- CaZnAl [P4/nmm]: r2SCAN meta-GGA calculated VBM–CBM gap 0.00 eV
- BaLaCu2Bi2 [P-3m1]: HSE06 hybrid DFT E_form -0.73 eV atom⁻¹
- Ti4AlSn [C2/m]: HSE12s density of states within about 0.2 eV of the Fermi energy 0.445 states/eV per atom
- ZrNb2C2 [R-3m]: r2SCAN meta-GGA ρ(300 K) 18.0 micro-ohm cm
- WMo3S6Te2 [P3m1]: HSE12s calculated VBM–CBM gap 0.74 eV
- Ag2SnBr6 [R-3], at 4 GPa: HSE06+D3 (remark: without LO-TO splitting) maximum zone-center phonon frequency (no LO-TO splitting) 225 cm^-1
- PbMgSSe [C2/m]: HSE06 hybrid DFT calculated VBM–CBM gap 1.46 eV
- ZnSbP [P1]: r2SCAN meta-GGA maximum zone-centre vibrational frequency of the computational cell 418.9 cm^-1
- AlIn3Sb4 [P-43m]: HSE06 hybrid DFT (remark: doubtful: it includes the strain energy of another functional's geometry) mixing energy relative to InSb and AlSb in the F-43m structure 5.142 meV per atom
- SrLaAsS [R3m], sheared by +3.6% between the [11-20] and [0001] axes: DFT (PBEsol) lowest Γ-point phonon frequency excluding acoustic modes (imaginary reported as negative) 92.97 cm^-1
- Ba4FeCuO6 [C2/m]: r2SCAN meta-GGA density 6.034 g/cm3, lattice parameter a 5.773 angstrom, unit-cell parameter c 5.771 angstrom, conventional unit cell angle β 98.51 deg
- Cu2HgPbS4 [I-42m], using the Cu2HgGeS4 cell parameters: DFT (PBEsol) lowest Γ-point phonon frequency excluding acoustic modes (imaginary reported as negative) 20.52 cm^-1
- Heusler ScCu2In [Fm-3m], -2% biaxial strain in the (001) plane: DFT (PBEsol) lowest Γ-point phonon frequency excluding acoustic modes (imaginary reported as negative) 121.0 cm^-1
- CaY3 [P-6m2]: HSE06 hybrid DFT density of states within about 0.2 eV of the Fermi energy 1.132 states/eV per atom, mean magnitude of the group velocity on the Fermi surface 1.676 10⁵ m/s
- La2Ir2Ag [Immm], on the lattice of La2Ir2Cu: rev-vdW-DF2 calculated VBM–CBM gap 0.00 eV
- SnSTe [C2/m]: r2SCAN meta-GGA density of states within about 0.2 eV of the Fermi energy 0.160 states/eV per atom
- ScGe2SbS5 [Cm]: DFT (PBEsol) E_form -0.73 eV atom⁻¹
- AuPt2 [P-3m1]: DFT-LDA volume per atom 15.3 Å^3/atom
- Cu4SSeTe2 [P3m1], +3% biaxial strain parallel to (10-10): optB88-vdW density of states within about 0.2 eV of the Fermi energy 0.750 states/eV per atom
- Cu3In2Ge [P6/mmm]: HSE06 hybrid DFT density of states within about 0.2 eV of the Fermi energy 0.325 states/eV per atom
- NbAl3 [P4/mmm]: r2SCAN+rVV10 calculated VBM–CBM gap 0.00 eV [measured: NbAl3 (tI8 (Al3Ti type), I4/mmm): band gap = 0 eV (a metal, no gap)]
- ZrTiTa2Si2 [P4mm]: HSE06 hybrid DFT volume per atom 17.3 Å^3/atom
- TiAg5 [P4/mmm]: DFT-LDA (remark: doubtful: it includes the strain energy of another functional's geometry) E_form 0.05 eV atom⁻¹
- AlBN2 [P3m1], at 2 GPa: PET-OMat-S+D3(BJ) (machine-learned potential) volume per atom 8.1 Å^3/atom
- GaAl2N3 [P3m1], -3% axial strain along [0001] at fixed cross-section: HSE06 hybrid DFT calculated E_g (direct) 4.671 eV [measured: GaAl2N3 (alloy, P63mc): band gap = 4.87 eV (film, optical transmittance and reflectance)]
- RbZnSbI6 [P312]: r2SCAN meta-GGA E_form -0.88 eV atom⁻¹
- Ga5N4Sb [Imm2], using the Ga5N4As cell parameters: r2SCAN+SOC density of states within about 0.2 eV of the Fermi energy 0.100 states/eV per atom
- Y2HfZn3 [C2/m]: MACE-MPA-0 (machine-learned potential) volume per atom 20.9 Å^3/atom
- MgCN2 [C2/m]: DFT (PBEsol) (remark: doubtful: two programs disagree under PBEsol) Tr(κ_L)/3 at 300 K 25.54 W m⁻¹ K⁻¹, average κ_L at 300 K (isotopically pure) 26.27 W m⁻¹ K⁻¹
- HgTl2PbCl4 [C2/m], -3% biaxial strain parallel to (100): HSE06 hybrid DFT calculated E_g (direct) 3.103 eV
- RbBrF2 [P63/mmc]: r2SCAN meta-GGA volume per atom 27.0 Å^3/atom
- Al4P3N [R3m]: PET-MAD-S 1.6 (machine-learned potential) bulk modulus B 96 GPa